Calculated properties

Within vdW-DF-cx, vacancy-ordered double perovskite cesium hexachlorostannate(IV) (space group Fm-3m, cubic) (remark: doubtful: it includes the strain energy of another functional's geometry) is found to have an energy of formation of -1.73 eV/atom.

Within GFN1-xTB (tight binding), Ge₅Si₅C₂ (space group Cm, monoclinic) is found to have a theoretical band gap of 0.00 eV.

Ti2Co3Al (space group Cmmm) was studied in EAM (force field), where its lowest optical phonon at the zone centre (negative if imaginary) equals -71.05 cm⁻¹.

Within DFT-HSE06, LaTaO₄ (lanthanum tantalate) (space group I4₁/amd, tetragonal) is found to have a density of 6.439 g/cm³, a mean distance to the nearest neighbour of 1.947 Å, a lattice constant a of 7.587 Å, a lattice constant c of 6.879 Å and a mean distance from the Ta site to its 4 nearest neighbours of 1.848 Å.

Mg₄MnCd₃S₄Te₄ (space group Cm, monoclinic) (+1.5% [010] uniaxial strain) was studied in DFT-HSE06, where its net moment equals 0.31 μB/atom.

Co3Si (space group Pm-3m) was studied in DFT-HSE06, where its bulk modulus equals 175 GPa.

Within DFT-r2SCAN, Sn₂Te (space group P6₃/mmc, hexagonal) (remark: doubtful) is found to have a density of states within about 0.2 eV of the Fermi level of 0.589 states/eV per atom.

ZrNbInC (space group P-3m1, trigonal) was studied in DFT-PBEsol, where its volume equals 16.6 Å³/atom.

Within DFT-HSE06, Cd₅Hg₂STe₆ (space group Cm, monoclinic) (biaxially strained by +1.2% in the (001) plane) is found to have a theoretical smallest direct gap of 0.984 eV, an energy relative to the unstrained cell of 1.328 meV/atom and a mean in-plane stress, positive in tension of 0.646 GPa.

NaLiZnS2 (space group P3m1) (+0.75% biaxial strain in the (0001) plane) was studied in rSCAN, where its hole mass (harmonic mean over directions) equals 0.792 m_e, its energy relative to the unstrained cell equals 0.689 meV/atom and its mean in-plane stress, positive in tension equals 0.883 GPa.

HfZr₂Se₆ (space group P-31c, trigonal) (biaxially strained by +2% in the (0001) plane) was studied in r2SCAN+D3(BJ), where its theoretical band gap equals 0.71 eV.

Ag₄C₄N₄Te₃S (space group Pm, monoclinic) was studied in MACE-MPA-0 (machine-learned potential), where its volume equals 25.6 Å³/atom.

A freestanding sheet of Pb₂SeTe was studied in vdW-DF3-opt2 (remark: doubtful), where its mean electron mass equals 0.24 m_e.

Within revPBE0, Ag4CuAuNb2Te8 (space group I-4m2) (at 1.5 GPa) is found to have a theoretical band gap of 2.34 eV.

Within DFT-PBEsol, Bi₂InS₄Cl (space group C2/m, monoclinic) is found to have a theoretical band gap of 1.45 eV.

Within SevenNet-l3i5 (machine-learned potential), NaTi₂O₄ (space group Imm2, orthorhombic) is found to have a volume of 12.4 Å³/atom. In the lab, NaTi2O4 (Pnma) shows a volume of 10.51 Å³/atom (diffraction).

Cr₂NiSn₃ (space group Cmmm, orthorhombic) was studied in PBEsol+DMFT, where its largest lasting moment of a d shell in the paramagnet equals 3.160 μB and its largest instantaneous moment of a d shell equals 3.491 μB.

Within HSE06+D3(BJ), TiTa2WS8 (space group P2/m) is found to have a volume of 17.5 Å³/atom.

Within DFT-PBEsol, Cs2InBr4Cl (space group I4mm) is found to have a volume of 38.8 Å³/atom.

Within DFT-r2SCAN, La₆Co₂Pt (space group P-31m, trigonal) (fixed La₆Co₂Ni cell) is found to have an elastic constant C33 of 32.36 GPa, an elastic constant C44 of 3.42 GPa and a Poisson's ratio (Hill average) of 0.358.

Within DFT-r2SCAN, PbSn₂MgTe₄ (space group Pmm2, orthorhombic) is found to have a density of 6.408 g/cm³, a mean distance to the nearest neighbour of 3.097 Å, a lattice constant a of 4.463 Å, a lattice constant b of 6.347 Å, a lattice constant c of 8.960 Å and a mean distance from the Mg site to its 2 nearest neighbours of 2.996 Å.

Sc2Al2B3N7 (space group Imm2) was studied in DFT-HSE06, where its theoretical band gap equals 2.55 eV.

Within DFT-PBEsol, Ca₃Mg₂Cu₂As₄ (space group P-3m1, trigonal) is found to have a median energy of the optical transitions of 3.022 eV.

Within N12, CsPbBr3 (space group Cmcm) (-2% uniaxial strain along [100]) is found to have a theoretical band gap of 2.94 eV.